First-principles data

Within PBE, eskolaite (chromia) (7.5 GPa) is found to have a cell length a of 4.880 Å, a cell length c of 13.71 Å, a D_calc of 5.355 g cm⁻³, an average nearest-neighbor distance of 1.944 Å, a minimum distance from O to its nearest neighbors of 1.944 Å and a largest O–ligand distance in the first coordination shell of 2.009 Å. In the lab, Cr2O3 (corundum, R-3c) at ambient pressure shows a = 4.96, c = 13.59 Å. In the lab, Cr2O3 (eskolaite, R-3c) at ambient pressure shows a density of 5.21 g/cm³ (298 K).
Within PBE, SmCo4Sb12 (Im-3) is found to have a cell length a of 9.206 Å.
Mn2Sb2Te5 (P-3m1) was studied in rev-vdW-DF2, where its cell length a equals 4.188 Å, its cell length c equals 16.96 Å, its D_calc equals 6.392 g cm⁻³, its average nearest-neighbor distance equals 2.928 Å, its minimum distance from Mn to its nearest neighbors equals 2.870 Å and its largest Mn–ligand distance in the first coordination shell equals 2.910 Å.
Within rev-vdW-DF2, chromium sulfide bromide (Pmmn) (-0.8% uniaxial deformation along [001]) is found to have a cell length a of 3.525 Å, a b of 4.711 Å, a cell length c of 7.914 Å, a D_calc of 4.143 g cm⁻³, an average nearest-neighbor distance of 2.422 Å and a minimum distance from S to its nearest neighbors of 2.380 Å. When CrSBr (orthorhombic FeOCl-type, Pmmn) is measured, a = 3.507, b = 4.748, c = 7.934 Å (160 K, Pmnm setting, neutron powder diffraction, on the paper's own axes). When unstrained CrSBr (Pmmn) is measured, the density is 4.099 g/cm³ (single crystal, 294 K, X-ray density, single-crystal X-ray diffraction).
In7P3Sb4 (Imm2) was studied in PBE, where its cell length a equals 4.491 Å, its b equals 4.491 Å, its cell length c equals 44.32 Å, its D_calc equals 5.141 g cm⁻³ and its average nearest-neighbor distance equals 2.723 Å.
Si2CGe (Pmn2_1) (ε_biax = -2.25% in the (001) plane) was studied in PBE, where its cell length a equals 3.360 Å, its b equals 7.006 Å, its cell length c equals 4.995 Å, its D_calc equals 3.977 g cm⁻³, its average nearest-neighbor distance equals 2.016 Å and its minimum distance from C to its nearest neighbors equals 1.901 Å.
Within PBEsol, α-sodium metavanadate (ε_biax = +0.5% in the (100) plane) is found to have a cell length a of 10.62 Å, a b of 9.590 Å, a cell length c of 5.928 Å, a D_calc of 2.857 g cm⁻³, an average nearest-neighbor distance of 1.816 Å and a minimum distance from O to its nearest neighbors of 1.642 Å. Experiment gives NaVO3 (C2/c) a = 10.543, b = 9.458, c = 5.876 Å (powder XRD, on the paper's own axes). Experiment gives unstrained NaVO3 (α, monoclinic, C2/c) a density of 2.91 g/cm³ (single crystal, calculated from measured cell, X-ray density).
Co2Ag3Cu11 (P3m1) (-0.8% uniaxial deformation along [0001]) was studied in LDA, where its cell length a equals 2.586 Å, its cell length c equals 32.90 Å, its D_calc equals 9.939 g cm⁻³, its average nearest-neighbor distance equals 2.491 Å, its minimum distance from Cu to its nearest neighbors equals 2.446 Å and its largest Cu–ligand distance in the first coordination shell equals 2.685 Å.